First-principles data

We ran r²SCAN on Co2 W1 (C2/m) and found that its volume is 11.9 Å³ per atom.
When Nb2CuAl3 (R-3m) is calculated with MACE-MPA-0 (machine-learned potential), the volume is 15.3 Å³ per atom.
We ran vdW-DF-cx on Au5 Sn1 Zn4 (P4/mmm) (remark: doubtful) and found that its density of states within about 0.2 eV of the Fermi level is 0.271 states/eV per atom.
When C3 Ge3 Si4 (R3m) is calculated with PET-MAD-S 1.6 (machine-learned potential), the lowest optical phonon at the zone centre (negative if imaginary) is 40.28 cm⁻¹.
We ran GGA-PBEsol on Ca1 Ge2 Mn1 Ru1 (I-4m2) (up-up-down magnetic order) and found that its magnetic moment is 0.18 μB per atom.
When WSiSe (P4/nmm) is calculated with LDA (remark: doubtful: it includes the strain energy of another functional's geometry), the formation energy is -0.17 eV per atom.
When B1 Cd1 Mg2 N3 (P6₃/mmc) (in the Mg₂ZnBN₃ lattice) is calculated with r²SCAN, the elastic constant C11 is 238.2 GPa, the elastic constant C12 is 260.3 GPa, the elastic constant C13 is 84.20 GPa, the elastic constant C33 is 307.4 GPa and the elastic constant C44 is 6.71 GPa.
When Al2 C1 Mo3 (P4₁32) (uniaxially strained by +1.6% along [111]) is calculated with SG4, the density of states within about 0.4 eV of the Fermi level is 0.678 states/eV per atom.
We ran r²SCAN on Al1 In4 P2 Sb3 (C2) and found that its hole mass (harmonic mean over directions) is 0.114 m_e.
When YNi2Zn (Pmma) is calculated with OFR2, the density of states within about 0.2 eV of the Fermi level is 0.704 states/eV per atom.
When As1 In4 N1 P2 (C2) is calculated with optPBE-vdW (remark: doubtful: it includes the strain energy of another functional's geometry), the formation energy is -0.07 eV per atom.
When Mg1 N5 Ti4 (Immm) is calculated with GGA-PBEsol, the bulk modulus is 269 GPa.
When La1 Ni2 S4 (I4₁/a) (AFM stacking of FM (001) layers) is calculated with r²SCAN, the magnetic moment is 0.00 μB per atom.
When Bi2 Cl8 Hg3 S2 (C2/m) is measured, the optical gap is 3.26 eV (at an unstated temperature, by optical measurement). When Bi2 Cl8 Hg3 S2 (C2/m) is calculated with rev-vdW-DF2+U, the calculated band gap is 2.92 eV.
We ran rSCAN on pyrochlore scandium pyrosilicate and found that its hole mass (harmonic mean over directions) is 1.403 m_e.
When Mn2 S4 Ti1 (Cm) ((001)-plane biaxial strain: -1.6%) is calculated with GGA-PBEsol, the magnetic moment is 0.32 μB per atom.
When Au3 Cr1 (I4/mmm) is calculated with GGA-PBEsol, the bulk modulus is 162 GPa.
When S2 Tl1 Yb1 (P6₃/mmc) is calculated with MS2, the electron effective mass is 0.39 electron masses.
We ran rev-vdW-DF2 on Nb1 S6 Sn2 (C2/m) (uniaxially strained by -3% along [001]) and found that its volume is 21.9 Å³ per atom.
We ran OFR2 on C2 Pb1 Si1 (R3m) (in the GeSiC₂ lattice) and found that its density of states within about 0.2 eV of the Fermi level is 0.330 states/eV per atom.
When Ca1 Mn1 Sb2 (P4/nmm) ((001)-plane biaxial strain: -1.5%) is calculated with r²SCAN, the strain normal to the (001) plane is 1.074 %.
In experiments on In2S3 (R-3c), the volume is 21.83 Å³/atom (diffraction). When diindium trisulfide (Cc) is calculated with r²SCAN, the volume is 26.4 Å³ per atom.
We ran SOGGA on S3 Se3 Sn4 Zn2 (C2/m) (P = 1.5 GPa) and found that its density of states within about 0.4 eV of the Fermi level is 0.152 states/eV per atom.
When NbAu2 (P6/mmm) (+2% biaxial strain in the (0001) plane) is calculated with GGA-PBEsol (remark: doubtful), the mean Fermi velocity is 5.513 10⁵ m/s.